AgMo3O4(PO4)3 (P-1): theory against experiment

Volume: measured: 13.05 Å³/atom (diffraction) | calculated: r2SCAN+U 13.23 Å³/atom